Simulation summary

r2SCAN+D3(BJ) run on pyrite-type GeN2 finished: lowest optical-branch frequency at the BZ center (negative for an imaginary mode) = 228.9 cm^-1, average high-frequency dielectric constant = 6.618, directionally averaged long-wavelength refractive index = 2.573, Δn (n_e − n_o) = 0.000
DFT (LDA) run on tin ditelluride (R-3m) finished: lowest optical-branch frequency at the BZ center (negative for an imaginary mode) = 76.88 cm^-1
hybrid DFT (HSE06) run on CdHgMn2Te4 (P3m1), using the CdHgZn2Te4 cell parameters finished: lowest optical-branch frequency at the BZ center (negative for an imaginary mode) = 19.14 cm^-1
MACE-MPA-0 (machine-learned potential) run on ZnPbF6 (R-3), +1% uniaxial strain along [1-100] finished: lowest optical-branch frequency at the BZ center (negative for an imaginary mode) = 100.3 cm^-1
DFT-PBEsol run on TaNb2W2Mo (Cmmm) finished: lowest optical-branch frequency at the BZ center (negative for an imaginary mode) = 62.44 cm^-1
DFT-PBEsol run on YMo2B6 (P6/mmm) finished: lowest optical-branch frequency at the BZ center (negative for an imaginary mode) = 165.9 cm^-1
DFT (r2SCAN) run on rutile stannic oxide (P4_2/mnm), (110) plane strained biaxially by -2% finished: lowest optical-branch frequency at the BZ center (negative for an imaginary mode) = 83.23 cm^-1, lattice thermal conductivity (κ_xx + κ_yy + κ_zz)/3 at 300 K = 47.35 W/(m·K), basal-plane (⊥ c) lattice thermal conductivity at T = 300 K = 40.11 W/(m·K), κ_L along the c axis at 300 K = 61.84 W/(m·K), isotropic average of the lattice thermal conductivity tensor at 300 K in the absence of isotopic disorder = 50.19 W/(m·K) [lab value: unstrained SnO2 (P42/mnm): thermal conductivity = 30.3 W/(m K) (ceramic, 311 K, 98% SnO2, bulk density 6.62 g/cm3), thermal conductivity = 98 W/(m K) (along c, 300 K); unstrained SnO2 (rutile, P42/mnm): thermal conductivity = 55 W/(m K) (in the basal plane)]
DFT (r2SCAN) run on Zr2CuGe (P4/mmm) finished: lowest optical-branch frequency at the BZ center (negative for an imaginary mode) = 65.89 cm^-1